Simulation summary

Mg2Au3Ag4 (C2/m), (100)-oriented surface, 8.7 Å thin film
functional: HSE06 hybrid DFT
vacuum work function: 3.94 eV

Hf2VC3 (P-3m1), (10-10)-oriented surface, 5.5 Å thin film
functional: DFT-LDA
vacuum work function: 3.78 eV

Hf5CN4 (C2/m), (110)-oriented surface, 12.1 Å thin film
functional: HSE06 hybrid DFT
vacuum work function: 3.42 eV

Pt7Au2 (P-31m), (0001)-oriented surface, 13.7 Å thin film
functional: r2SCAN meta-GGA
vacuum work function: 5.82 eV

CoTi2Ge2 (P4/mbm), (100)-oriented surface, 9.1 Å thin film
functional: DFT-LDA
vacuum work function: 3.93 eV

MnAg3Se4 (I-42m), (100)-oriented surface, 8.8 Å thin film
functional: HSE06 hybrid DFT
remark: doubtful: this k-mesh is coarse for a metal
vacuum work function: 5.84 eV

Ti2Ag3 (P4/nmm), (110)-oriented surface, 4.7 Å thin film
functional: PBEsol+SOC
remark: doubtful
vacuum work function: 4.30 eV

HfPd2Cu (Pmmn), (100)-oriented surface, 4.5 Å thin film
functional: r2SCAN+SOC
vacuum work function: 4.54 eV

TaCo2Ni, slab model of the (0001) surface, thickness: approx. 12 Å, indexing: ordered cell, substitution: Cu for outermost Co
functional: r2SCAN meta-GGA
vacuum work function: 4.74 eV

Rh4Pd, slab model of the (001) surface, ≈14-Å-thick layer, film plane {110} in the underlying cubic frame, outermost Rh exchanged for Co
functional: HSE06 hybrid DFT
remark: doubtful
vacuum work function: 4.38 eV

Sr8N4O (F-43m), (001) surface, 16.2 Å film
functional: HISS+SOC
vacuum work function: 2.60 eV

YMn2PN (Cmcm), (100)-oriented surface, 7.1 Å thin film
functional: HSE12s
remark: doubtful: this k-mesh is coarse for a metal
vacuum work function: 3.28 eV

Hf2Ni3CuAl2 (P3m1), (11-20)-oriented surface, 8.2 Å thin film
functional: DFT (PBEsol)
vacuum work function: 4.40 eV

WMo2O6 (P4_2/mnm), (100)-oriented surface, 4.9 Å thin film
functional: HSE06 hybrid DFT
vacuum work function: 4.82 eV

ErTl (Pm-3m), (110)-oriented surface, 10.6 Å thin film
functional: r2SCAN meta-GGA
remark: doubtful: the cells may be in different spin or electronic states, so their differences needn't come from the stated change
vacuum work function: 3.63 eV

LaAuZn2Ge (I4mm), (100) surface, 4.2 Å film
functional: HSE06 hybrid DFT
vacuum work function: 3.89 eV

SrIr4Ga2Ge4 (I-42m), (001) surface, 4.5 Å film
functional: r2SCAN meta-GGA
vacuum work function: 4.87 eV

cobalt (R-3m), (0001)-oriented surface, 22.6 Å thin film
functional: DFT (PBEsol)
vacuum work function: 4.76 eV
experiment: Co (P63/mmc): work function = 5.2 eV (single crystal, (0001) face, angle-resolved photoemission)

U2Ru2Sn (P4/mbm), (100)-oriented surface, 3.7 Å thin film
functional: DFT (PBEsol)
vacuum work function: 3.25 eV

BaCaZn (C2/m), (010)-oriented surface, 4.4 Å thin film
functional: DFT-LDA
vacuum work function: 1.06 eV

La3Rh2In3 (C2/m), (010)-oriented surface, 7.2 Å thin film
functional: r2SCAN meta-GGA
vacuum work function: 3.37 eV

CaZnGe (P-6m2), (11-20) surface, 6.3 Å film
functional: DFT-LDA
vacuum work function: 3.91 eV

Pd5Se4 (P2_1/c), (010)-oriented surface, 4.6 Å thin film
functional: HSE06 hybrid DFT
vacuum work function: 5.42 eV

2H-TaS2 (P63/mmc), sheet, 4 layers
functional: r2SCAN+D3(BJ)
vacuum work function: 6.08 eV
experiment: TaS2 (P63/mmc): work function = 5.6 eV

calcium triphosphide, slab model of the (110) surface, with a thickness of about 11 Å
functional: vdW-DF2
vacuum work function: 3.98 eV

Sc3Ga (P63/mmc), (10-10) surface, 10.7 Å film
functional: r2SCAN meta-GGA
vacuum work function: 3.24 eV

Sc2Pt2Ga3Al (Cm), (010)-oriented surface, 8.4 Å thin film
functional: optB88-vdW
vacuum work function: 4.64 eV

nickel monosilicide (Pmmn), (100)-oriented surface, 8.8 Å thin film
functional: r2SCAN+rVV10
vacuum work function: 4.92 eV
experiment: NiSi (Pnma): work function = 4.84 eV (approximate value)

Y2Sc2Ge2N (I4/mmm), (100)-oriented surface, 8.5 Å thin film
functional: r2SCAN meta-GGA
vacuum work function: 3.18 eV

MoReS3Te (Pmn2_1), isolated sheet, thickness of 4 layers
functional: r2SCAN+D3(BJ)
remark: doubtful
vacuum work function: 4.49 eV

La3IrPt2 (C2/m), (100)-oriented surface, 6.9 Å thin film
functional: DFT (PBEsol)
vacuum work function: 3.31 eV

TiMo8 (C2/m), (010)-oriented surface, 8.8 Å thin film
functional: DFT (PBEsol)
vacuum work function: 4.61 eV